Relaxed structures from a DFT study of interstitial Au in Dy2O3 (Ia-3)

They can include metastable forms and reference structures, such as a clean host or a free molecule. Learned potentials proposed many of the starting structures, and made any amorphous part.

A periodic cell (AuDy32O48, charge +4, atomic moments summing to 0.9 μB), relaxed in r2SCAN with forces of up to 0.13 eV/Å left:
81
Lattice="0 0 -10.5989 0 10.5989 0 10.5989 0 0" pbc="T T T"
Dy 2.661 2.989 -10.595
O 3.812 1.38 -9.562
O 6.776 3.941 -9.58
O 1.497 6.673 -9.548
O 9.101 9.279 -9.517
O 9.549 1.542 -9.246
O 1.053 3.8 -9.227
O 4.229 9.075 -9.245
O 1.412 9.617 -9.151
O 6.659 1.078 -9.095
O 3.938 4.294 -9.118
O 6.57 6.987 -9.134
O 9.159 6.584 -8.906
Dy 5.256 2.651 -8.298
Dy 0.269 7.996 -8.289
Dy 2.998 0.038 -7.963
Dy 8.302 0.237 -7.991
Dy 7.599 5.061 -7.909
Dy 2.304 5.26 -7.937
Au 7.95 7.949 -7.95
Dy 0.046 2.648 -7.601
Dy 5.033 7.902 -7.61
O 6.742 9.313 -6.994
O 1.363 1.004 -6.782
O 9.242 4.22 -6.804
O 9.33 8.91 -6.765
O 4.249 1.498 -6.673
O 6.352 3.756 -6.653
O 3.89 6.28 -6.748
O 1.073 6.822 -6.655
O 6.8 6.618 -6.383
O 3.804 9.224 -6.351
O 9.124 1.357 -6.319
O 1.49 3.918 -6.338
Dy 5.233 0.04 -5.255
Dy 2.641 2.309 -5.304
Dy 7.961 2.969 -5.253
Dy 5.255 5.23 -5.258
Dy 0.01 5.291 -5.288
Dy 0.031 0.045 -5.233
Dy 2.648 7.594 -5.242
Dy 7.904 8.228 -5.056
O 6.771 1.362 -4.282
O 1.489 9.226 -4.26
O 3.799 3.91 -4.242
O 9.092 6.643 -4.209
O 1.024 1.475 -3.938
O 9.562 3.804 -3.921
O 4.278 6.769 -3.919
O 6.292 9.13 -3.932
O 3.927 1.023 -3.83
O 6.67 4.236 -3.783
O 1.378 6.336 -3.801
O 9.217 9.525 -3.819
Dy 5.296 2.639 -2.985
Dy 0.038 7.939 -2.989
Dy 7.606 0.05 -2.661
Dy 2.991 5.302 -2.651
Dy 8.295 5.249 -2.639
Dy 2.311 10.595 -2.65
Dy 0.006 2.659 -2.315
Dy 5.264 7.958 -2.312
O 9.231 1.063 -1.517
O 1.375 4.275 -1.47
O 6.683 6.372 -1.481
O 3.924 9.561 -1.499
O 6.339 1.495 -1.379
O 4.278 3.823 -1.362
O 9.609 6.767 -1.369
O 1.024 9.128 -1.381
O 1.502 1.388 -1.058
O 6.809 9.254 -1.092
O 9.13 3.936 -1.018
O 3.813 6.67 -1.041
Dy 7.997 7.669 -0.245
Dy 5.27 5.253 -0.067
Dy 2.654 8.303 -0.058
Dy 5.292 0.007 -0.012
Dy 0.047 0.068 -0.043
Dy 7.94 2.33 -0.047
Dy 0.069 5.259 -0.045

A periodic cell (AuDy32O48, charge +2, atomic moments summing to 1 μB), relaxed in r2SCAN with forces of up to 0.12 eV/Å left:
81
Lattice="0 0 -10.5989 0 10.5989 0 10.5989 0 0" pbc="T T T"
Dy 5.305 10.597 -10.595
O 3.807 1.367 -9.558
O 6.775 3.917 -9.588
O 1.558 6.648 -9.565
O 9.048 9.181 -9.46
O 9.536 1.503 -9.217
O 1.082 3.777 -9.241
O 9.309 6.245 -9.183
O 6.46 6.859 -9.202
O 4.236 9.102 -9.223
O 6.658 1.077 -9.103
O 3.941 4.26 -9.115
O 1.375 9.552 -9.112
Dy 5.268 2.644 -8.288
Dy 0.165 7.88 -8.33
Dy 7.66 5.123 -7.995
Dy 2.967 0.036 -7.95
Dy 8.241 0.175 -7.904
Dy 2.334 5.262 -7.949
Au 7.95 7.949 -7.95
Dy 0.034 2.654 -7.611
Dy 5.137 8.017 -7.569
O 1.361 1.038 -6.784
O 9.242 4.222 -6.796
O 3.927 6.345 -6.787
O 4.22 1.522 -6.658
O 6.364 3.794 -6.682
O 1.066 6.794 -6.676
O 9.44 9.038 -6.697
O 6.591 9.652 -6.717
O 6.853 6.716 -6.439
O 9.126 1.382 -6.31
O 1.495 3.931 -6.341
O 3.744 9.249 -6.334
Dy 0.021 0.01 -5.28
Dy 5.246 0.04 -5.252
Dy 2.636 2.323 -5.282
Dy 7.953 2.984 -5.275
Dy 5.293 5.278 -5.3
Dy 10.596 5.3 -5.304
Dy 2.641 7.597 -5.273
Dy 7.906 8.329 -5.117
O 3.828 3.951 -4.28
O 9.084 6.678 -4.252
O 1.496 9.224 -4.251
O 6.777 1.387 -4.244
O 1.015 1.461 -3.935
O 9.564 3.802 -3.933
O 4.282 6.795 -3.94
O 6.297 9.144 -3.875
O 3.893 1.094 -3.763
O 6.675 4.265 -3.821
O 1.376 6.338 -3.809
O 9.224 9.563 -3.79
Dy 5.303 2.664 -2.983
Dy 0.023 7.945 -3.001
Dy 3.001 5.301 -2.661
Dy 8.306 5.263 -2.672
Dy 7.595 0.035 -2.628
Dy 2.302 10.597 -2.639
Dy -0.001 2.634 -2.317
Dy 5.279 7.952 -2.3
O 9.226 1.033 -1.479
O 1.409 4.204 -1.538
O 6.677 6.334 -1.51
O 3.926 9.559 -1.491
O 6.336 1.496 -1.367
O 4.287 3.837 -1.366
O 9.603 6.753 -1.426
O 1.02 9.102 -1.361
O 9.123 3.911 -1.056
O 1.474 1.347 -1.02
O 3.806 6.673 -1.049
O 6.817 9.219 -1.048
Dy 7.995 7.568 -0.183
Dy 0.009 0.02 0
Dy 7.947 2.314 -0.025
Dy 2.666 2.975 -0.018
Dy 0.056 5.258 -0.049
Dy 5.28 5.288 -0.02
Dy 2.661 8.3 -0.028

A periodic cell (AuDy32O48, atomic moments summing to 0.9 μB), relaxed in r2SCAN:
81
Lattice="0 0 -10.5989 0 10.5989 0 10.5989 0 0" pbc="T T T"
Dy 7.978 2.281 -10.594
Dy 2.658 2.963 -10.594
Dy 7.97 7.553 -10.59
Dy 5.334 10.566 -10.56
O 6.754 3.84 -9.599
O 1.557 6.657 -9.579
O 9.197 9.217 -9.628
O 3.82 1.344 -9.543
O 9.575 1.488 -9.21
O 1.066 3.78 -9.228
O 9.226 6.133 -9.243
O 6.264 6.701 -9.21
O 4.292 9.089 -9.19
O 6.704 1.008 -9.083
O 3.938 4.212 -9.087
O 1.46 9.605 -9.14
Dy 0.218 7.987 -8.36
Dy 5.284 2.585 -8.291
Dy 7.534 5.081 -7.982
Dy 3.019 0.002 -7.915
Dy 2.331 5.27 -7.945
Dy 8.346 10.595 -7.923
Dy 0.014 2.648 -7.595
Au 8.352 7.545 -7.539
Dy 5.303 7.929 -7.546
O 1.395 1.062 -6.778
O 9.191 4.207 -6.799
O 3.916 6.323 -6.78
O 6.316 3.743 -6.651
O 1.091 6.804 -6.703
O 9.765 9.248 -6.667
O 6.682 9.635 -6.696
O 4.249 1.495 -6.646
O 9.114 1.384 -6.318
O 1.475 3.948 -6.329
O 3.811 9.216 -6.319
O 6.649 6.676 -6.123
Dy 10.538 5.359 -5.354
Dy 0.033 0.046 -5.253
Dy 5.287 0.019 -5.26
Dy 2.646 2.329 -5.282
Dy 7.949 2.969 -5.264
Dy 5.254 5.259 -5.262
Dy 2.651 7.599 -5.281
Dy 7.911 8.365 -5.076
O 6.805 1.362 -4.207
O 3.78 3.91 -4.207
O 9.094 6.708 -4.201
O 1.519 9.233 -4.229
O 1.085 1.521 -3.903
O 9.564 3.824 -3.942
O 4.237 6.784 -3.899
O 3.929 1.063 -3.776
O 6.666 4.234 -3.775
O 1.352 6.333 -3.82
O 6.294 9.146 -3.834
O 9.242 9.584 -3.737
Dy 5.301 2.643 -2.957
Dy 0.03 7.95 -2.964
Dy 2.337 0 -2.637
Dy 7.602 0.016 -2.58
Dy 2.971 5.289 -2.648
Dy 8.299 5.286 -2.642
Dy 0.01 2.654 -2.322
Dy 5.298 7.921 -2.276
O 9.246 1.05 -1.489
O 1.391 4.213 -1.516
O 6.683 6.324 -1.482
O 3.957 9.55 -1.475
O 4.238 3.783 -1.365
O 9.575 6.786 -1.378
O 1.088 9.093 -1.357
O 6.351 1.482 -1.338
O 1.517 1.371 -1.057
O 9.115 3.905 -1.055
O 3.806 6.652 -1.044
O 6.81 9.195 -1.003
Dy 0.034 0.011 -0.014
Dy 0.042 5.267 -0.041
Dy 5.281 5.266 -0.006
Dy 2.715 8.297 -0.01
